Within BEEF-vdW, KSb5S8 (Pc) is found to have a ΔE_f of -0.4 eV atom⁻¹.
GdFeO3 (Pnma) was studied in RPBE, where its maximum Gamma-point phonon wavenumber with the LO-TO correction equals 531 cm^-1.
Cd4As2Br3 (Pa-3) was studied in vdW-DF2, where its ΔE_f equals -0.6 eV atom⁻¹.
Cs2CO3 (P21/c) was studied in hybrid DFT (HSE06), where its lattice parameter a equals 6.198 Å, its b equals 10.478 Å, its c-axis lattice parameter equals 8.199 Å and its angle β between lattice vectors a and c equals 94.51 degrees.
Within DFT (r2SCAN), chalcopyrite CdSnAs2 (I-42d) is found to have a ΔE_f of -0.2 eV atom⁻¹. In experiments on it, the formation enthalpy is -60.7 kJ/mol, or -0.157 eV/atom.
Within HISS, Ni3TeO6 (R3) (on the r2SCAN+U structure) is found to have a calculated lowest direct bandgap of 4.48 eV. Experimentally, it has an optical gap of 2.6 eV (roughly, the onset of strong interband transitions, at 4.2 and 300 K, from optical transmittance, on a single crystal).
Within revPBE, rock salt SrSe (Fm-3m) is found to have a static dielectric constant ε_0 of 12. Measurements on it find a static permittivity of 8.5.
m-LaNbO4 was studied in DFT-PBEsol, where its ΔE_f equals -3.2 eV atom⁻¹.
Within DFT (r2SCAN), Rb3Sb2Br9 (P-3m1) is found to have a ΔE_f of -1.3 eV atom⁻¹.
θ-Fe4Al13 (C2/m) was studied in LAK, where its mean atomic volume equals 15 Å³ per atom.
CaMgSi (Pnma) was studied in r2SCANh, where its ΔE_f equals -0.5 eV atom⁻¹.
Within optB86b-vdW, pyrophanite (MnTiO3) (R-3) is found to have a mean atomic volume of 11 Å³ per atom. As measured, it has a volume of 10.89 Å³/atom (diffraction).
Within DFT (LDA), LaB4 (P4/mbm) is found to have a ΔE_f of -0.6 eV atom⁻¹.
Cs2CdSn3Se8 (P212121) was studied in BLYP (remark: it relaxed far from the starting structure), where its lattice parameter a equals 8.367 Å, its b equals 14.899 Å and its c-axis lattice parameter equals 19.755 Å. Experimentally, it has a = 7.934, b = 12.734, c = 18.539 Å (293 K, diffraction, on the paper's own axes).
akermanite Ca2MgSi2O7 was studied in optB86b-vdW, where its elastic constant C33 equals 158 GPa, its elastic constant C44 equals 28.2 GPa and its elastic constant C66 equals 59.5 GPa. Experimentally, Ca2MgSi2O7 (P-421m) has a C33 of 151 GPa (295 K, piezoelectric resonance), a C44 of 30 GPa (295 K, piezoelectric resonance) and a C66 of 54 GPa (295 K, piezoelectric resonance).
Within r2SCAN0, Cs3Sb2Br9 (P-3m1) is found to have a calculated bandgap energy of 3.3 eV. Experiment gives it an optical gap of 2.66 eV (powder, exciton absorption peak).
Within optB86b-vdW, Co2B (I4/mcm) is found to have a total magnetic moment per atom of 0.7 μB/atom. Experimentally, it has a saturation moment per atom of 0.5222 μB (single crystal, easy-axis spontaneous magnetization from Arrott-Belov plots).
1T-VSe2 (P-3m1) was studied in LDA, Reuss's bound, as under hydrostatic pressure, where its B_0 equals 42 GPa. As measured, it has a bulk modulus of 46.5 GPa (1T trigonal, 300 K, high-pressure powder x-ray diffraction).
Ni2MnIn (Fm-3m) was studied in r2SCAN+D4, where its mean atomic volume equals 14 Å³ per atom. In experiments on it, the volume is 13.96 Å³/atom (diffraction).
CuInTe2 (I-42d) was studied in PBE0, where its calculated bandgap energy equals 1.6 eV. When it is measured, the band gap is 0.95 eV.
Y-123 (Ba2YCu3O7) was studied in r2SCAN+rVV10 (remark: in its own antiferromagnetic order), where its total magnetic moment per atom equals 0.0 μB/atom.
Within SCAN, gamma-InSe (R3m) is found to have a ΔE_f of -0.6 eV atom⁻¹. When it is measured, the formation enthalpy is -118 kJ/mol, or -0.6115 eV/atom (rhombohedral, 298 K).
zircon-type ZrSiO4 was studied in r2SCAN+D4, where its lattice parameter a equals 6.610 Å and its c-axis lattice parameter equals 5.981 Å. As measured, it has a = 6.606, c = 5.98 Å (single crystal).
γ-CuI was studied in r2SCAN+rVV10, where its static dielectric constant ε_0 equals 7. As measured, it has a static permittivity of 6.5.